crystal  space group  case  method  remark  result  expt.
CdFeCs2C6N6  Fm-3m  biaxially strained by -1.2% in the (001) plane  PBE  -  mean atomic volume 19 Å³ per atom  -
CuRh  Cmmm  P = 6 GPa  PBE  -  calculated band-gap energy 0.0 eV  -
CrSBr  -  two-dimensional (2D) nanosheet, uniaxially strained in-plane by +2.4%, normal to a shortest lattice vector, remaining dimensions unchanged  HSE06  -  calculated band-gap energy 1.6 eV  -
Sb2Te3  R-3m  -  PBE+D3(BJ)  -  mean atomic volume 31 Å³ per atom  volume 31.97 Å³/atom (302 K, diffraction)
Fe7Ge4  P-6m2  +1% biaxial strain in the (11-20) plane  PBE  -  cell parameter a 4.086 Å; lattice parameter c 10.04 Å; ρ 7.863 g/cc; mean nearest-neighbour distance 2.400 Å; distance from germanium to the closest atom in its first coordination shell 2.342 Å; maximum first-shell bond length around germanium 2.715 Å  -
CdAl2O4  R3m  -  MACE-MPA-0 (machine-learned potential)  -  G_Hill 43.70 GPa; E_VRH 118.8 GPa; elastic tensor component C11 245.5 GPa; elastic tensor component C12 139.5 GPa; elastic tensor component C13 54.90 GPa; elastic tensor component C33 279.2 GPa  -
ordered ReS1.5Se0.5  P3m1  -  PBE+rVV10L  -  mean atomic volume 18 Å³ per atom  -
Ti3ZrSi3Ge  Pm  biaxially strained by -4.5% in the (001) plane  optB86b-vdW  -  density of states N(E) averaged over approximately E_F ± 0.2 eV 0.406 states/eV per atom  -
ordered MoSe1.5Te0.5  P-3m1  -  PBE+D3(BJ)  doubtful: the gap is so narrow that the bands may be inverted  m_e* 0.59 mₑ  -
BiBa2SbO6  R-3  -  r²SCAN  -  E_form -2.2 eV per atom  -
FeYO3  Pm-3m  -  r²SCAN  doubtful  mean atomic volume 11 Å³ per atom  FeYO3 (Pnma): volume 11.19 Å³/atom (diffraction)
ordered ZnS0.25Se0.75  Cm  ordered, space group Cm, 46% unlike pairs  r²SCAN  -  energy relative to the Cm ordering with 42% unlike pairs -0.726 meV atom⁻¹  -